Computed values

When Al2ZnCuY [I4mm] is calculated with HSE06 hybrid DFT, the volume per atom is 18 Å³ per atom.
When RbO3 [P21] is calculated with DFT-LDA, the volume per atom is 15 Å³ per atom.
We ran r2SCAN meta-GGA on SrTiSi2O7 [Cmcm] and found that its volume per atom is 12 Å³ per atom.
When GaLaCaSi [Amm2] is calculated with r2SCAN meta-GGA, the volume per atom is 26 Å³ per atom.
We ran PET-OMAD-S+D3(BJ) (machine-learned potential) on BeTe [F-43m] (+1.5% biaxial strain in the (111) plane) and found that its volume per atom is 22 Å³ per atom.
We ran DFT (PBEsol) on ZrHfY2Sb2 [Immm] and found that its volume per atom is 24 Å³ per atom.
When SbAsO4 [I4_1/a] is calculated with PBEsol0, the volume per atom is 12 Å³ per atom. In the lab, SbAsO4 (P21/m) shows a volume of 14.65 Å³/atom (diffraction).
When Mo3Ti3C4N2 [P4mm] is calculated with r2SCAN meta-GGA, the volume per atom is 10 Å³ per atom.
When BiLiF6 [P312] is calculated with HSE06 hybrid DFT, the volume per atom is 14 Å³ per atom. As measured, BiLiF6 (R-3) has a volume of 13.55 Å³/atom (diffraction).
When open-framework Si (Si24) is calculated with spline MEAM (force field), the volume per atom is 21 Å³ per atom. In experiments on Si (Fd-3m), the volume is 20.02 Å³/atom (298 K, diffraction).
We ran PET-OMAD-S (machine-learned potential) on CuIn2 [C2/c] and found that its volume per atom is 20 Å³ per atom.
When ScInGaN3 [P3m1] (at 12 GPa) is calculated with PET-MAD-S 1.6 (machine-learned potential), the volume per atom is 11 Å³ per atom.